{"compound": "NaOsO3", "space_group": "Pnma", "method": "vdW-DF3-opt2", "V/N [Å^3/atom]": 10.8}
{"compound": "alpha-GaAgO2", "space_group": "R-3m", "method": "r²SCAN+D3", "V/N [Å^3/atom]": 11.8, "measured": "GaAgO2 (Pna21): volume 13.59 Å³/atom (293 K, diffraction)"}
{"compound": "Li2GeO3", "space_group": "Cmc21", "method": "optB88-vdW", "V/N [Å^3/atom]": 10.8, "measured": "volume 10.66 Å³/atom (diffraction)"}
{"compound": "monoclinic Li2ZrO3", "space_group": "C2/c", "method": "LAK", "V/N [Å^3/atom]": 10.4}
{"compound": "tetragonal TiPbO3", "space_group": "P4mm", "method": "r²SCANh", "V/N [Å^3/atom]": 13.2, "measured": "volume 12.68 Å³/atom (298 K, diffraction)"}
{"compound": "YbNaS2", "space_group": "R-3m", "method": "rev-vdW-DF2", "V/N [Å^3/atom]": 21.9, "measured": "volume 21.68 Å³/atom (293 K, diffraction)"}
{"compound": "zinc-blende AlAs", "space_group": "F-43m", "method": "r2SCAN", "V/N [Å^3/atom]": 22.9, "measured": "volume 22.67 Å³/atom (diffraction)"}
{"compound": "B1 GdN", "method": "PBE+D3", "V/N [Å^3/atom]": 15.1, "measured": "volume 15.62 Å³/atom (diffraction)"}
{"compound": "Heusler SnNiCu2", "method": "vdW-DF3-opt2", "V/N [Å^3/atom]": 13.7, "measured": "volume 13.26 Å³/atom (diffraction)"}
{"compound": "β-SrCN2", "space_group": "R-3m", "method": "PBE+D3", "V/N [Å^3/atom]": 17.2, "measured": "volume 17.12 Å³/atom (293 K, diffraction)"}
{"compound": "CdSiO3", "space_group": "P21/c", "method": "HSE06", "V/N [Å^3/atom]": 12.8, "measured": "volume 12.62 Å³/atom (293 K, diffraction)"}
{"compound": "C54 TiSi2", "space_group": "Fddd", "method": "rev-vdW-DF2", "V/N [Å^3/atom]": 14.1, "measured": "volume 14.14 Å³/atom (diffraction)"}